When rock-salt zinc telluride (in the MnTe lattice) is calculated with DFT-LDA, the density of states within about 0.2 eV of the Fermi level is 0.480 states/eV per atom and the mean Fermi velocity is 7.003 10⁵ m/s.
When CoSiV in F-43m (under uniaxial strain of +3% in the [001] direction, other dimensions fixed) is calculated with DFT (PBE) (remark: without LO-TO splitting), the top optical phonon is 346 cm⁻¹.
We ran r2SCAN+rVV10 on CaGeSb2Zn in P-6m2 and found that its volume is 28.5 Å³ per atom.
We ran DFT (PBEsol) on CsRbNaScF6 in P4/nmm and found that its density is 4.059 g/cm³, its mean distance to the nearest neighbour is 2.251 Å, its lattice constant a is 6.140 Å and its lattice constant c is 8.688 Å.
When Co3Pd3Sn2 in R-3m is calculated with DFT (PBEsol), the calculated band gap is 0.00 eV.
When Hf4N5Zr in R-3m is calculated with DFT (PBEsol), the density of states within about 0.2 eV of the Fermi level is 0.302 states/eV per atom.
When Cd2Te3Zn in Cmc2_1 (+2% (010) biaxial strain, out-of-plane dimension fixed) is calculated with DFT (PBEsol), the mean electron mass is 0.06 electron masses.
When Co6Ge3Si3Zr in P-6m2 (under 3 GPa) is calculated with r2SCAN meta-GGA, the volume is 12.2 Å³ per atom.
We ran optB88-vdW on Ba2AgSb in Fm-3m (+1.5% biaxial strain in the (001) plane) (remark: without LO-TO splitting) and found that its top optical phonon is 86 cm⁻¹.
When Mn2OSe in P-4m2 is calculated with DFT (PBEsol), the shear modulus (Hill average) is 25.70 GPa, the Young's modulus (Hill average) is 69.57 GPa and the largest spin moment on one atom is 3.250 μB.
We ran PBEsol0 on Ga2In4P3Sb3 in Cm (biaxially strained by +1.6% in the (001) plane) (remark: doubtful: the step to a band edge, which was taken from another method's bands, may not hold here) and found that its calculated band gap is 0.00 eV.
When CrMg2MoO8 in I-4m2 is calculated with MACE-MPA-0 (machine-learned potential), the lowest optical phonon at the zone centre (negative if imaginary) is -44.74 cm⁻¹.
We ran vdW-DF-C09 on AsCuHg in P4/nmm (under 6 GPa) and found that its density of states within about 0.2 eV of the Fermi level is 0.331 states/eV per atom.
We ran DFT (PBE) on AlN4Sc2Y in I4/mmm (-1.2% strain applied along the [001] axis) and found that its volume is 11.7 Å³ per atom.
When GeO4Sn in Cmmm (+1.5% strain applied along the [001] axis) is calculated with DFT (PBEsol), the volume is 10.8 Å³ per atom.
When S2Se2TeZn5 in R3m (biaxially strained by +0.8% in the (0001) plane) is calculated with Stillinger-Weber (force field), the energy relative to the unstrained cell is 1.605 meV/atom and the mean in-plane stress, positive in tension is 1.388 GPa.
We ran DFT (PBE) on AlN4Sc3 in Pm (+2% strain applied along the [100] axis) and found that its volume is 12.9 Å³ per atom.
We ran SevenNet-0 (machine-learned potential) on Ge2HfNi in Pmn2_1 (+1.2% strain applied along the [001] axis) and found that its energy relative to the unstrained cell is 0.575 meV/atom and its uniaxial stress, positive in tension is 0.930 GPa.
We ran DFT (PBE) on Sc6AlN7 in C2/m and found that its energy of formation is -1.74 eV per atom.
We ran PET-OMat-S (machine-learned potential) on MoNb in P4/mmm (on the lattice of MoNi) and found that its lowest optical phonon at the zone centre (negative if imaginary) is 234.3 cm⁻¹.
When Bi3Sn3Th2 in R-3m (-1.5% strain applied along the [0001] axis) is calculated with r2SCAN meta-GGA (remark: doubtful), the density of states within about 0.2 eV of the Fermi level is 0.618 states/eV per atom.
When Cr2Fe3O8 in Cmce is calculated with r2SCAN meta-GGA, the net moment is 0.77 μB per atom.
When Li2PtF6 (lithium hexafluoroplatinate(IV)) in P4_2/mnm (+3% (001) biaxial strain, out-of-plane dimension fixed) is calculated with DFT (PBEsol) (remark: doubtful), the mean electron mass is 2.39 electron masses.
We ran DFT (PBEsol) on O5WZr in Pmn2_1 (biaxially strained by +2.4% in the (010) plane) and found that its longest distance from O to its first shell of neighbours is 2.098 Å and its strain normal to the (010) plane is -1.231 %.
We ran MACE-MPA-0 (machine-learned potential) on MnNi3 in Pm-3m and found that its volume is 11.4 Å³ per atom. Experiment gives it a volume of 11.60 Å³/atom (diffraction).
When CoFeNi2 in P4mm (+2% strain applied along the [001] axis) is calculated with MACE-MPA-0 (machine-learned potential), the volume is 11.3 Å³ per atom.
We ran DFT-LDA on CoNiO3 in R-3 (biaxially strained by -3% in the (0001) plane) and found that its net moment is 0.20 μB per atom.
We ran rev-vdW-DF2 on Br2MoP2W in P-6m2 (under 1 GPa) and found that its density of states within about 0.2 eV of the Fermi level is 0.958 states/eV per atom.
When Ga2Ge2Te5 in P-3m1 (biaxially strained by -1.2% in the (0001) plane) is calculated with rev-vdW-DF2, the lattice constant a is 4.072 Å, the lattice constant c is 16.81 Å, the density is 6.347 g/cm³, the mean distance to the nearest neighbour is 2.828 Å, the shortest distance from Te to its first shell of neighbours is 2.732 Å and the longest distance from Te to its first shell of neighbours is 3.080 Å.
When HgSSeZn in R3m (-2% strain applied along the [11-20] axis) is calculated with HSE06@PBE, the calculated smallest direct gap is 1.176 eV.
When Ba2LaO6Sb in R-3 (biaxially strained by +1% in the (0001) plane) is calculated with PET-OMat-S (machine-learned potential) (remark: without LO-TO splitting), the top optical phonon is 665 cm⁻¹.
When TiMoN2 in P-6m2 is calculated with PET-OMat-S (machine-learned potential), the bulk modulus is 313 GPa.